Simulation summary

r2SCAN meta-GGA predicts that TiMoS$_{2}$Se$_{2}$ [#6] has a calculated electronic band gap of 0.00 eV.
DFT-LDA predicts that Y$_{3}$In$_{5}$N$_{8}$ [#35] has an average volume per atom of 12.9 Å³ per atom.
Stillinger-Weber (force field) predicts that CdZn$_{6}$Se$_{3}$Te$_{4}$ [#160] has a lowest q = 0 optical phonon frequency ν$_{opt}$ (minus sign if imaginary) of 25.01 cm⁻¹.
HSE06 hybrid DFT predicts that CdHgS$_{2}$ [#187] has a calculated electronic band gap of 0.89 eV.
HSE06 hybrid DFT predicts that a 2D slab of InSe (indium monoselenide) (+1.2% biaxial strain in its plane) has a calculated electronic band gap of 2.01 eV.
DFT (PBE) predicts that BaHf2O6Sr [#123] (P = 3 GPa) has an a-axis lattice constant of 4.145 Å, a unit-cell parameter c of 8.289 Å, a D$_{calc}$ of 7.905 g/cm^3 and a nearest-neighbor distance averaged over all atoms of 2.234 Å.
DFT (PBE) gives NaCl (table salt) an average volume per atom of 23.2 Å³ per atom. As measured, it has a volume of 22.42 Å³/atom (295 K, diffraction).
LAK predicts that Co$_{2}$RuSi [#225] has a density of electronic states g(E) within roughly 0.2 eV on either side of the Fermi level of 0.416 states/eV per atom, a Fermi velocity averaged over the Fermi surface of 5.718 10⁵ m/s, a spin polarization P close to the Fermi level of -18.63 % and a maximum site-projected spin moment of 1.898 Bohr magnetons.
r2SCAN meta-GGA predicts that WNbCN [Pm] has a heat of formation of -0.41 eV atom⁻¹.
r2SCAN+rVV10 gives ZrPdSe$_{4}$ [#10] (+2.4% uniaxial strain along [001], other dimensions held) a density of electronic states g(E) within roughly 0.2 eV on either side of the Fermi level of 0.192 states/eV per atom.
DFT (PBEsol) gives Ge3C [P3m1] (-2.4% uniaxial strain along [11-20], other dimensions held) a density of electronic states g(E) within roughly 0.2 eV on either side of the Fermi level of 0.192 states/eV per atom, an E$_{strained}$ − E$_{unstrained}$ of 4.999 meV per atom and a uniaxial normal stress (compression negative) of -3.530 GPa.
HSE06@PBE gives SnSb$_{2}$O$_{6}$ [#146] (+0.5% uniaxial strain along [11-20]) a calculated electronic band gap of 2.26 eV.
HSE06@PBE predicts that GeO$_{2}$ (germania) [#141] has a calculated electronic band gap of 4.15 eV. As measured, GeO2 (amorphous) has an optical gap of 5.63 eV.
DFT (PBE) gives Ga$_{2}$AlP$_{3}$ [#8] (Cm order with 39% unlike pairs) a heat of formation of -0.49 eV atom⁻¹.
r2SCAN meta-GGA predicts that Au2Pb [Fd-3m] has an average volume per atom of 21.7 Å³ per atom. Measurements on it find a volume of 20.75 Å³/atom (diffraction).
DFT-LDA predicts that MgSnO$_{2}$ [#99] has an electron effective mass of 0.48 m_e.